First-principles data

| Crystal | Symmetry | System | Theory | Formation energy [eV/atom] | observed |
|---|---|---|---|---|---|
| rutile PtO2 | P42/mnm | no spin | r2SCAN | -0.59 | PtO2 (phase not stated): formation enthalpy = -133.98 kJ/mol (298 K) |
| Cr2Se6V3 | No. 149 | - | r2SCAN | -0.93 | - |
| BaCClNS | No. 11 | - | r2SCAN | -1.31 | - |
| NdMo2Si2C | P4/mmm | no spin | PBE | -0.45 | - |
| BrLaN | No. 12 | - | r2SCAN+rVV10 | -1.81 | - |
| beryllium aluminium oxide | No. 62 | - | PBE0 | -3.10 | formation enthalpy = -2301 kJ/mol, or -3.407 eV/atom (298 K, Kubaschewski's thermochemical tables) |
| Hf6RuTe2 | P-62m | - | PBE | -0.45 | - |
| LiLu5Ti2O12 | P-1 | - | r2SCANh | -3.61 | - |
| strontium yttrium tantalate | No. 14 | - | PBE | -3.18 | - |
| H3MnRb | No. 221 | - | r2SCAN+rVV10 | -0.15 | - |
| AlRuZr | No. 63 | - | r2SCAN | -0.65 | - |
| Gd2GeI2 | No. 164 | - | r2SCAN+rVV10 | -1.39 | - |
| LiO6OsW | No. 150 | - | r2SCAN | -1.84 | - |
| Al9KO14 | No. 14 | - | r2SCAN | -3.22 | - |
| NiS4 | No. 10 | - | HSE06+D3 | -0.19 | - |
| Zr2Mn3Cu | R-3m | - | r2SCAN | -0.15 | - |
| Br8Cl3Cu4Rb4 | No. 123 | no spin | r2SCAN+rVV10 | -1.19 | - |
| (PCl3)(POBr3) | P-1 | - | r2SCAN+D4 | -0.85 | - |
| chalcopyrite copper thiogallate | - | - | r2SCAN | -0.71 | - |
| Ni3S4V | No. 215 | - | r2SCAN | -0.71 | - |
| Cl2Cr2O | No. 70 | - | r2SCAN+U | -1.55 | - |
| ordered Na0.5Li0.5BeN | No. 4 | - | r2SCAN+rVV10 | -0.86 | - |
| LiCrTe2 | Fd-3m | - | r2SCAN | -0.72 | - |
| O7Pd2Sr3 | No. 139 | - | r2SCAN | -1.80 | - |